First-principles data

[PBE+D3(BJ)] MgZnO2 (space group R3m), (11-20) surface, 9.7 Å film: calculated band gap = 1.9 eV; vs experiment: Mg0.5Zn0.5O (alloy): band gap = 4.5 eV (film, metastable solid solution)
[LDA] diniobium pentoxide (Nb2O5) (space group #59), (010)-oriented surface, t_film = 6.4 Å: surface formation energy = 0.9 J/m²
[LDA] CoPt3Ni2 (space group P4/mmm), (110) surface, 5.7 Å film (remark: doubtful: it includes the strain energy of another functional's geometry): surface formation energy = 2.9 J/m²
[r2SCAN+D3(BJ)-ATM] chalcopyrite CdGeAs2 (space group I-42d): formation energy from the elements = -0.1 eV atom⁻¹; vs experiment: formation enthalpy = -64.8 kJ/mol, or -0.168 eV/atom
[r2SCAN] Ge2BiSbTe5 (space group Cm): a = 13.68 Å, b lattice parameter = 6.129 Å, length of lattice vector c = 9.642 Å, mass density = 6.273 g cm⁻³, avg. NN distance rNN = 2.818 Å, β (conventional cell) = 133.1 deg
[PBEsol] LaNi2Ge2 (space group #139), (100)-oriented surface, t_film = 4.2 Å: density of states within about 0.2 eV of the Fermi energy = 0.852 states/eV per atom
[PBEsol] MoAlSi (space group P3212), Sn substituting for Al, 1 in 9: substitution energy E_sub = 1.2 eV
[LDA] YCuZnP2 (space group #156), neutral P vacancy (next to 1 Cu and 3 Zn), 30-atom cell, chemical potentials of the pure elements (remark: doubtful: it includes the strain energy of another functional's geometry): formation energy E_f = 3.1 eV
[PBEsol] Heusler FeCo2Ge: a = 5.648 Å; vs experiment: a = 5.743 Å (powder X-ray diffraction)
[HSE06@PBE] SiS2 (space group P21/c), sheet, 1 layer: conduction band minimum below the vacuum level = 2.8 eV
[LAK] Ge2Si3 (space group P-1): calculated widest band gap in the vicinity of the Fermi level = 0.958 eV, calculated HOMO-LUMO gap = 0.958 eV
[PBE+D3(BJ)] chromium silicon tritelluride (CrSiTe3) (space group #148), 2D form, thickness 1 layer: orientationally averaged effective hole mass (harmonic average) = 0.254 m₀, largest on-site spin moment = 3.030 Bohr magnetons
[PBEsol] vacancy-ordered double perovskite cesium hexachloroplatinate(IV) (space group #225): calculated widest band gap in the vicinity of the Fermi level = 1.951 eV, calculated HOMO-LUMO gap = 1.951 eV; vs experiment: optical gap = 2.16 eV (powder)
[PBE+D3(BJ)] CdZnSe2 (space group #160), (11-20)-oriented surface, t_film = 10.3 Å (remark: doubtful: it includes the strain energy of another functional's geometry): surface formation energy = 0.5 J/m²
[RPBE] Al2SbBi (space group #115), neutral Al vacancy, 32-atom cell, chemical potentials of the pure elements (remark: doubtful: it includes the strain energy of another functional's geometry): formation energy E_f = 0.6 eV
[PW91] ZrGe2Si3N8 (space group #6): orientationally averaged effective hole mass (harmonic average) = 1.319 m₀
[PBE] rutile hafnium(IV) oxide: calculated widest band gap in the vicinity of the Fermi level = 4.090 eV, calculated HOMO-LUMO gap = 4.090 eV; vs experiment: HfO2 (phase not stated): band gap = 5.6 eV (approximate, gate dielectric)
[PBEsol] LiGaTe2 (space group R3m), Sn substituting for Ga, 1 in 7: a = 4.402 Å, length of lattice vector c = 21.25 Å, average of the 4 shortest interatomic distances from the doping site = 2.931 Å, relative variation of the volume per atom = 2.069 %
[PBE] GeC3 (space group #115), neutral C vacancy (next to 2 C), 32-atom host supercell (remark: doubtful: the moment doesn't fit the electron count, so bands are partly filled on this k-mesh): total spin magnetic moment of the cell = 1.006 Bohr magnetons, largest on-site spin moment = 0.101 Bohr magnetons
[PBEsol] silicon(IV) oxide (SiO2) (space group #46), substitutional N impurity at the O site (site 3 of 3), 6.25% N-doped: a = 9.951 Å, b lattice parameter = 8.605 Å, length of lattice vector c = 5.139 Å, average of the 2 shortest interatomic distances from the doping site = 1.698 Å, relative variation of the volume per atom = 0.679 %
[HSE06@PBE] Ga2O3, (0001) film, about 9 Å thick, with Y for the outermost Ga: ionisation energy = 3.7 eV
[r2SCAN] tetragonal zirconium oxide sulfide, (100)-oriented surface, t_film = 7.2 Å: ionisation energy = 6.1 eV
[PBEsol] zircon-type ScPO4 (space group I41/amd): one-third of the trace of the high-frequency dielectric tensor = 3.840, direction-averaged n(0) = 1.960, birefringence (ne − no) = 0.140
[PBEsol] MgZn2S2Se (space group P3m1), (11-20) surface, 5.9 Å film: avg. NN distance rNN = 2.313 Å, slab thickness d between the centres of the outermost atoms = 4.344 Å, minimum atomic pair distance r_min = 2.243 Å
[r2SCAN0] ScIn2AlGa2N6 (space group #8): calculated band gap = 3.2 eV
[PBEsol] ScTaGaAl (space group #25), (110)-oriented surface, t_film = 7.1 Å: avg. NN distance rNN = 2.721 Å, slab thickness d between the centres of the outermost atoms = 5.143 Å, minimum atomic pair distance r_min = 2.655 Å
[SevenNet-l3i5+D3(BJ) (machine-learned potential)] Na3Ag2Cl5 (space group #12), (100)-oriented surface, t_film = 11.5 Å: surface formation energy = 0.6 J/m²
[HSE06@PBE] zincblende zinc monoxide, (110)-oriented surface, t_film = 4.8 Å: conduction band minimum below the vacuum level = 4.2 eV; vs experiment: ZnO (P63mc): electron affinity = 4.2 eV
[PBEsol] CrB-type VB (space group Cmcm), (001) surface, 5.9 Å film: density of states within about 0.2 eV of the Fermi energy = 0.505 states/eV per atom
[MACE-MPA-0 (machine-learned potential)] Co3Au (space group Pm-3m) (remark: without LO-TO splitting): highest optical phonon frequency at Γ = 200 cm-1
[LDA] Ba5SrPbSnO2 (space group #123): mean atomic volume = 30 A^3/atom
[PET-OMAD-S (machine-learned potential)] In3AlGa2N6 (space group #8): mean atomic volume = 13 A^3/atom